Q: What does DFT (PBEsol) give for C1 Zr3 (R-3c)?
A: The min. optical phonon freq. at Γ (imag. as negative) is 92.53 cm-1.

Task: estimate the PET-MAD-S 1.6 (machine-learned potential) result for Al2 N6 Sc1 Y3 (Pmmm) (remark: without LO-TO splitting).
Answer: highest phonon wavenumber at q = 0 (without LO–TO splitting) 697 cm-1

Task: estimate the r2SCAN+D3(BJ) result for cubic perovskite rubidium zinc fluoride (Pm-3m).
Answer: mean atomic volume 13.7 Å³/atom
Experimentally, RbZnF3 (P63/mmc) has a volume of 14.50 Å³/atom (diffraction).

Q: What does MACE-MPA-0+D3(BJ) (machine-learned potential) give for hafnium dioxide (P4_2/nmc) (pressurized to 5 GPa)?
A: The mean atomic volume is 10.7 Å³/atom.
Measurements on HfO2 (P21/c) at ambient pressure find a volume of 11.53 Å³/atom (diffraction).

Q: What does vdW-DF-cx give for In2Si2O7 (C2/m) (on the lattice of In2Ge2O7)?
A: The calculated smallest direct gap is 1.773 eV.

Task: estimate the PET-MAD-S 1.6 (machine-learned potential) result for Cu1 K1 N2 Nb1 (P-4m2) ((100) in-plane biaxial strain of +1.6%, no out-of-plane cell relaxation).
Answer: ΔE vs. the undeformed cell 3.207 meV/atom and average in-plane normal stress (+ tensile, − compressive) 1.907 GPa

Task: estimate the GW (G0W0 from PBE) result for HfSnO4 (P-3m1).
Answer: calculated smallest direct gap 3.866 eV

Task: estimate the DFT (PBEsol) result for alpha-HGaO2 (Pnma) (+1.5% uniaxial strain along [010], other dimensions held).
Answer: hole conductivity effective mass (directional harmonic mean) 2.682 m₀, ΔE vs. the undeformed cell 1.515 meV/atom and axial stress under uniaxial loading (tensile positive) 4.530 GPa

Task: estimate the SevenNet-l3i5 (machine-learned potential) result for anti-Ruddlesden–Popper Ba4As2O ((100) in-plane biaxial strain of +2.4%, no out-of-plane cell relaxation).
Answer: ΔE vs. the undeformed cell 8.852 meV/atom and average in-plane normal stress (+ tensile, − compressive) 1.628 GPa

Task: estimate the rSCAN result for Pb4C3Ge (P-4m2) (at 2 GPa) (remark: doubtful).
Answer: near-Fermi-level density of states (DOS, window half-width ≈ 0.2 eV) 0.162 states/eV per atom

Task: estimate the MACE-MPA-0 (machine-learned potential) result for buetschliite (K2CaC2O6).
Answer: mean atomic volume 14.6 Å³/atom
In the lab, it shows a volume of 13.83 Å³/atom (diffraction).

Task: estimate the MACE-MPA-0 (machine-learned potential) result for C6 Hf1 Si3 Zr2 (P31m) (remark: without LO-TO splitting).
Answer: highest phonon wavenumber at q = 0 (without LO–TO splitting) 679 cm-1

Task: estimate the DFT (r2SCAN) result for Al1 In1 N3 Sc1 (Imm2).
Answer: lattice parameter a 3.107 Å, cell parameter along the b axis 4.493 Å, c-axis lattice parameter 9.350 Å, mass density 5.822 g/cm3 and average nearest-neighbor distance ⟨dNN⟩ 2.130 Å

Task: estimate the PBE+D3(BJ) result for Bi3 Se4 (R-3m) (+1.6% axial strain along [11-20] at fixed cross-section).
Answer: average nearest-neighbor distance ⟨dNN⟩ 2.907 Å, distance from bismuth to the closest atom in its first coordination shell 2.858 Å and maximum first-shell Bi–neighbour separation r_max 3.163 Å

Task: estimate the rSCAN result for a two-dimensional structure of Br6 Cr1 Fe1 (isotropic in-plane strain of +1.6%) (remark: not the ground state).
Answer: largest atomic spin magnetic moment 3.912 Bohr magnetons

Q: What does PBE+D4 give for Ag1 In1 S1 Se1 (I2_12_12_1) ((010) in-plane biaxial strain of +2%, no out-of-plane cell relaxation) (remark: doubtful: the gap is so narrow that the bands may be crossed or inverted)?
A: The calculated band gap is 0.06 eV.

Q: What does DFT (PBE) give for a two-dimensional structure of Mo1 S6 W2 (uniaxial ΔL/L0 = +1.6% along the in-plane direction orthogonal to a shortest lattice vector)?
A: The VBM depth below vacuum is 5.60 eV.

Task: estimate the DFT (r2SCAN) result for Ge3Si (R3m).
Answer: hole conductivity effective mass (directional harmonic mean) 0.106 m₀

Task: estimate the r2SCAN+rVV10 result for tetragonal lead titanium oxide (under biaxial strain of +2.4% in the (001) plane).
Answer: calculated smallest direct gap 2.046 eV

Q: What does revTPSS give for Cu2 La2 O6 Pb1 (I4/mmm) (remark: doubtful: it includes the strain energy of another functional's geometry)?
A: The E_form is -1.91 eV/atom.

Task: estimate the GLLB-SC result for 1T-HfS2 (P-3m1) (-1% uniaxial strain along [1-100]) (remark: doubtful).
Answer: electron effective mass 0.59 m₀

Task: estimate the PBE+D3(BJ) result for TiSSe (P3m1).
Answer: near-Fermi-level density of states (DOS, window half-width ≈ 0.4 eV) 0.290 states/eV per atom

Q: What does PET-OMat-S (machine-learned potential) give for N3 Nb1 Ti1 Zr1 (I4mm) (under biaxial strain of +1% in the (001) plane)?
A: The mean atomic volume is 11.2 Å³/atom.

Q: What does hybrid DFT (HSE06) give for Al1 B3 N4 (P3m1) (under biaxial strain of -1% in the (11-20) plane)?
A: The calculated band gap is 4.87 eV.

Q: What does DFT (PBE) give for Mo2 Pd3 (Cmcm) (remark: doubtful: the average over energy may be far from the value at the Fermi level itself, and can even change the other way)?
A: The near-Fermi-level density of states (DOS, window half-width ≈ 0.4 eV) is 0.845 states/eV per atom.

Q: What does TASK give for ordered SnS1.5Se0.5 (P3m1)?
A: The calculated smallest direct gap is 1.662 eV.

Q: What does GFN1-xTB (tight binding) give for C2 Ge4 Pb1 Si5 (Cm)?
A: The GH is 44.71 GPa, the E_Hill is 114.9 GPa, the VRH Poisson's ratio is 0.285, the vL (polycrystal) is 5.639 km/s, the polycrystalline shear wave velocity is 3.093 km/s and the θD from the mean sound velocity is 380.7 K.

Task: estimate the DFT (r2SCAN) result for Nb3 P1 (I-42m) (pressurized to 5 GPa).
Answer: mean atomic volume 16.1 Å³/atom

Task: estimate the GFN1-xTB (tight binding) result for C4 Si3 Ti1 (P3m1) (ε_[11-20] = -1.5%, uniaxial).
Answer: hole conductivity effective mass (directional harmonic mean) 1.302 m₀, ΔE vs. the undeformed cell 2.396 meV/atom and axial stress under uniaxial loading (tensile positive) -4.518 GPa

Task: estimate the DFT (PBE) result for Al1 As2 Ga2 P1 (Imm2) ((001) in-plane biaxial strain of +1%, no out-of-plane cell relaxation).
Answer: min. optical phonon freq. at Γ (imag. as negative) 76.45 cm-1

Q: What does hybrid DFT (HSE06) give for Ge3 N8 Si2 Sn1 (Pm) (+2.25% [001]/[010] shear strain)?
A: The calculated band gap is 3.69 eV.

Task: estimate the PET-OMAD-S (machine-learned potential) result for ZnGeN2 (Ima2).
Answer: min. optical phonon freq. at Γ (imag. as negative) -191.7 cm-1